Computed values

Formula, Symmetry, Case, Theory, Remark, Result, lab value
cubic lithium cobalt carbide LiCo3C, "Pm-3m, No. 221", FM, DFT (PBEsol), -, magnetic moment per atom 0.39 μB per atom, -
CaPbPt3O8, R3m, +1.5% uniaxial strain along [11-20], DFT-LDA, -, strain energy 1.344 meV per atom; tension-positive uniaxial stress 2.259 GPa, -
cubic cadmium zinc selenide Cd3ZnSe4, "P-43m, No. 215", -, DFT (PBEsol), -, bulk modulus B 55 GPa, -
ilmenite-type manganese metastannate, -, -, HSE06 hybrid DFT, -, largest atomic spin magnetic moment 4.574 Bohr magnetons, -
AlCu, R-3m, +0.5% biaxial strain in the (10-10) plane, CHGNet 0.3.0 (machine-learned potential), -, average volume per atom 14.0 Å³ per atom, unstrained AlCu (C2/m): volume = 14.03 Å³/atom (diffraction)
rocksalt chromium nitride, "Fm-3m, No. 225", -, WC, not the ground state, magnetic moment per atom 1.16 μB per atom, -
Cd2Zn2S3Se, P3m1, -, HSE06@PBE, -, calculated bandgap energy 1.72 eV, -
rhombohedral ruthenium nickel germanide RuNiGe4, "R-3m, No. 166", uniaxially strained by +1% along [11-20], DFT (PBEsol), -, lattice constant c 20.05 Å; mass per unit volume 7.808 g/cm^3; avg. NN distance rNN 2.465 Å; d_min(Ni–first shell) 2.444 Å; first-shell Ni bond distance (max.) 2.487 Å; mean lateral strain ε_lat -0.418 %, -